PBE gives SnZrPb₂O₆ (No. 99) (lattice parameters set to Pb₂ZrTiO₆ values) a hole conductivity effective mass (directional harmonic mean) of 0.597 m₀. PBE+D3 gives Ga2NAs (P3m1) (+1% biaxial strain in the (10-10) plane, other dimensions held) a density of states N(E) averaged over approximately E_F ± 0.2 eV of 0.151 states/eV per atom, an avg. Fermi velocity v_F of 3.879 10⁵ m/s, a strain-induced change in total energy of 2.341 meV/atom and an average of the two in-plane principal stresses (tension taken as positive) of 2.059 GPa. PET-OMAD-S (machine-learned potential) predicts that HfTi3Si2Ge2 (Pm) has a lowest Γ-point phonon frequency excluding acoustic modes (imaginary reported as negative) of 113.7 cm^-1. HSE06 gives BIBO (BIBO) (-0.8% strain applied along the [001] axis) a theoretical bandgap energy of 5.25 eV. In the lab, unstrained BiB3O6 (C2) shows a band gap of 4.55 eV (single crystal). WC gives bcc elemental sodium an elastic stiffness constant C44 of 6.22 GPa and a ν_H of 0.337. When it is measured, the C44 is 4.2 GPa (300 K) and the Poisson's ratio is 0.315. PET-OMAD-S (machine-learned potential) gives zinc-blende indium monoarsenide (+2% strain applied along the [001] axis) a strain-induced change in total energy of 1.665 meV/atom and a σ_uniaxial (tensile > 0) of 0.939 GPa. PBEsol predicts that HfZr3Nb2N6 (P3m1) (+0.5% biaxial strain in the (0001) plane) has a density of states N(E) averaged over approximately E_F ± 0.4 eV of 0.374 states/eV per atom and an average of the two in-plane principal stresses (tension taken as positive) of 2.330 GPa. PBE+D3(BJ) gives 1T-hafnium(IV) sulfide (biaxially strained by +3% in the (0001) plane) an a-axis length of 3.713 Å, a c lattice constant of 5.671 Å, a mass density of 5.949 g/cc, an average nearest-neighbour interatomic distance of 2.564 Å, a shortest bond length from S to its first coordination sphere of 2.564 Å and a maximum first-shell bond length around sulfur of 2.564 Å. Measurements on unstrained HfS2 (1T, P-3m1) find a = 3.63, c = 5.854 Å. Measurements on unstrained HfS2 (hexagonal, P-3m1) find a density of 6.03 g/cm³ (theoretical density). r2SCAN gives In2PAs (P-4m2) (+2.25% biaxial strain in the (001) plane) a strain-induced change in total energy of 6.858 meV/atom and an average of the two in-plane principal stresses (tension taken as positive) of 1.818 GPa. PBE predicts that C49 TiSi2 (Cmcm) (-2% uniaxial strain along [010]) has a density of states N(E) averaged over approximately E_F ± 0.2 eV of 0.272 states/eV per atom, a strain-induced change in total energy of 3.569 meV/atom and a σ_uniaxial (tensile > 0) of -3.651 GPa. PBE predicts that ordered InAs₀.₅Sb₀.₅ (No. 156) (-1.5% strain applied along the [0001] axis) has a strain-induced change in total energy of 2.064 meV/atom and a σ_uniaxial (tensile > 0) of -1.179 GPa. vdW-DF2 predicts that ordered In₀.₅Ga₁.₅O₃ (No. 8) (-1% strain applied along the [100] axis) has an electron effective mass m* of 0.16 m₀. PBE gives Ta₅N₆ (No. 193) an a-axis length of 5.218 Å, a c lattice constant of 10.45 Å, a mass density of 13.33 g/cc, an average nearest-neighbour interatomic distance of 2.155 Å, a shortest bond length from Ta to its first coordination sphere of 2.142 Å and a maximum first-shell bond length around tantalum of 2.206 Å. Measurements on Ta5N6 (P63/mcm) find a = 5.176, c = 10.353 Å (diffraction). PET-OMAD-S (machine-learned potential) gives Pb2SeTe (P-4m2) a volume per atom of 42.3 Å³/atom. MS2 gives ordered WTaSi₁.₅Ge₀.₅ (No. 25) a formation energy from the elements of -0.03 eV/atom. RPBE gives ordered Ca₀.₅Sr₀.₅SnO₃ (No. 123) (8 GPa) an electron effective mass m* of 0.23 m₀. PBE predicts that In₂BSb₃ (No. 44) has a density of states N(E) averaged over approximately E_F ± 0.2 eV of 0.068 states/eV per atom. SCAN predicts that MnFeAuAl (F-43m) (on the lattice of MnFeNiAl) has a density of states N(E) averaged over approximately E_F ± 0.2 eV of 0.312 states/eV per atom, an avg. Fermi velocity v_F of 5.443 10⁵ m/s, a degree of spin polarisation around E_F of 64.32 % and a largest on-site spin moment of 3.165 μ_B. rSCAN gives a two-dimensional crystal of AlN (aluminium nitride) an electron affinity (EA) of 2.22 eV. PBE predicts that ordered Hg₀.₅Zn₀.₅S₀.₇₅Se₀.₂₅ (No. 156) (biaxially strained by +2.4% in the (112̄0) plane) has an a-axis length of 4.127 Å, a c lattice constant of 27.70 Å, a mass density of 5.888 g/cc, an average nearest-neighbour interatomic distance of 2.468 Å, a shortest bond length from Zn to its first coordination sphere of 2.364 Å and a maximum first-shell bond length around zinc of 2.530 Å. PBE predicts that AlGaS₃ (No. 148) has an electron effective mass m* of 0.13 m₀. PBE predicts that B2 PdMn (Pm-3m) (+3% biaxial strain in the (110) plane) has a theoretical bandgap energy of 0.00 eV. Experimentally, unstrained PdMn (P4/mmm) has a band gap of 0 eV (metallic, no gap). PBEsol gives a two-dimensional crystal of VWS₄ (+1.6% in-plane biaxial strain) an average nearest-neighbour interatomic distance of 2.361 Å, a thickness between the outermost atoms of 3.007 Å, a shortest bond length from W to its first coordination sphere of 2.386 Å and a maximum first-shell bond length around tungsten of 2.400 Å. PBE predicts that CO₂ (carbon dioxide) (No. 33) has a mass density of 3.107 g/cc, an average nearest-neighbour interatomic distance of 1.393 Å, an a-axis length of 4.120 Å, a b of 5.615 Å, a c lattice constant of 4.067 Å and a mean distance d_avg of the 4 nearest atoms from the C site of 1.405 Å. Experiment gives CO2 (solid, Pa-3) a density of 1.562 g/cm³ (194.65 K, dry ice). SevenNet-0 (machine-learned potential) gives hexagonal titanium diboride (remark: without LO-TO splitting) a highest phonon wavenumber at q = 0 (without LO–TO splitting) of 788 cm^-1. PBE gives NaCl-type ytterbium(II) sulfide (remark: doubtful) a mass density of 7.548 g/cc, an average nearest-neighbour interatomic distance of 2.826 Å, an a-axis length of 5.651 Å and a mean distance d_avg of the 6 nearest atoms from the S site of 2.826 Å. When it is measured, the density is 7.38 g/cm³ and a = 5.692 Å. PBE predicts that Zr₄HfCN₄ (No. 160) has a formation energy from the elements of -1.61 eV/atom. non-SCC DFTB (tight binding) gives SiO2 (Cc) (-3% uniaxial strain along [100]) a strain-induced change in total energy of 1.876 meV/atom and a σ_uniaxial (tensile > 0) of -1.528 GPa. WC gives SnTiPb₂O₆ (No. 123) a theoretical minimum direct band gap of 2.146 eV. PBE predicts that WReTe4 (P-6m2) (at 3 GPa) has a theoretical bandgap energy of 0.00 eV. LDA gives ordered FeS₀.₅Se₀.₅ (No. 187) (6 GPa) a theoretical bandgap energy of 0.00 eV. PBEsol gives Cd3SeTe2 (P-3m1) a formation energy from the elements of -0.31 eV/atom.